First-principles data

1. SrMnIn3 in Pm-3m: HLE16 net magnetization 0.00 μB per atom
2. X2-Y2SiO5 in C2/c, +2% biaxial strain in the (001) plane: r2SCAN theoretical lowest direct band-gap energy E_dir 5.303 eV; vs experimental value: unstrained Y2SiO5 (C2/c): optical gap 6.69 eV (8 K)